DFT results

r2SCAN+rVV10 gives Cs₅C₈ in #166 an atomic volume of 40.5 A^3/atom.
DFT (r2SCAN) predicts that Mo₂S₃ in #11 has an atomic volume of 16.7 A^3/atom. Experiment gives it a volume of 16.48 Å³/atom (diffraction).
r2SCAN+rVV10 gives 211 MAX phase AlV₂C an atomic volume of 11.8 A^3/atom.
DFT-PBE gives Tl₂Pd in #140 an atomic volume of 23.3 A^3/atom. Measurements on it find a volume of 21.58 Å³/atom (diffraction).
DFT-PBE gives PbAu₂Pa in #225 an atomic volume of 23.0 A^3/atom.
r2SCAN+rVV10 predicts that Pt₂PdCs₂Se₄ in #69 has an atomic volume of 28.4 A^3/atom.
DFT (r2SCAN) predicts that Ga₃Rh in #63 has an atomic volume of 15.6 A^3/atom. In experiments on Ga3Rh (Cmc21), the volume is 15.56 Å³/atom (diffraction).
DFT (r2SCAN) predicts that GaBaSiH in #156 has an atomic volume of 20.8 A^3/atom. In the lab, it shows a volume of 21.11 Å³/atom (diffraction).
rev-vdW-DF2 predicts that HgPb₇I₁₆ in #12 has an atomic volume of 41.7 A^3/atom.
DFT (r2SCAN) predicts that NbCu2P2 in P-3m1 has an atomic volume of 14.6 A^3/atom.
rev-vdW-DF2 gives TiCaBr₆ in #5 an atomic volume of 31.1 A^3/atom.
DFT (r2SCAN) predicts that K4Zr6SbTe11 in Pm has an atomic volume of 34.3 A^3/atom.
DFT (r2SCAN) predicts that KSiHSe in #12 has an atomic volume of 22.8 A^3/atom.
r2SCAN+rVV10 predicts that Sn₂CdCl₆ in #166 has an atomic volume of 27.8 A^3/atom.
r2SCAN+rVV10 gives Ga₃CuLa₂Ba₂ in #25 an atomic volume of 29.4 A^3/atom.
r2SCAN+rVV10 gives BiRhLi in #216 an atomic volume of 19.8 A^3/atom.
DFT (r2SCAN) gives Ti2WAl2C4 in P-6m2 an atomic volume of 11.0 A^3/atom.
r2SCAN+U gives MnKO₃ in #99 an atomic volume of 13.5 A^3/atom.
DFT (r2SCAN) predicts that CaPd9As in P4mm has an atomic volume of 16.1 A^3/atom.
DFT (r2SCAN) gives SnAlZr in #129 an atomic volume of 21.2 A^3/atom.
r2SCAN+rVV10 predicts that SnCs₂O₂ in #14 has an atomic volume of 26.5 A^3/atom.
DFT (r2SCAN) predicts that Ag₃O in #176 has an atomic volume of 15.2 A^3/atom. In experiments on Ag3O (P-31m), the volume is 15.16 Å³/atom (diffraction).
DFT (r2SCAN) gives NbCu₃Te₂S₂ in #35 an atomic volume of 23.5 A^3/atom.
DFT (r2SCAN) gives Al₂CuCa in #63 an atomic volume of 19.9 A^3/atom.
DFT (r2SCAN) predicts that AuPdLa₂ in #11 has an atomic volume of 26.6 A^3/atom.
DFT (r2SCAN) gives AlTl₂BS₄ in #5 an atomic volume of 24.2 A^3/atom.
DFT (r2SCAN) gives Na₃NO₄ in #161 an atomic volume of 11.3 A^3/atom.
r2SCAN+rVV10 gives CrUO₉S in #14 an atomic volume of 14.8 A^3/atom.
DFT (r2SCAN) predicts that Zr₂CH in #156 has an atomic volume of 13.2 A^3/atom.
DFT (r2SCAN) gives Pd₇Rh₆Th₄ in #229 an atomic volume of 18.1 A^3/atom.
DFT (r2SCAN) gives Ni₂SrAs₂ in #139 an atomic volume of 18.2 A^3/atom.
DFT (r2SCAN) predicts that Ga₂PtCe in #63 has an atomic volume of 19.3 A^3/atom.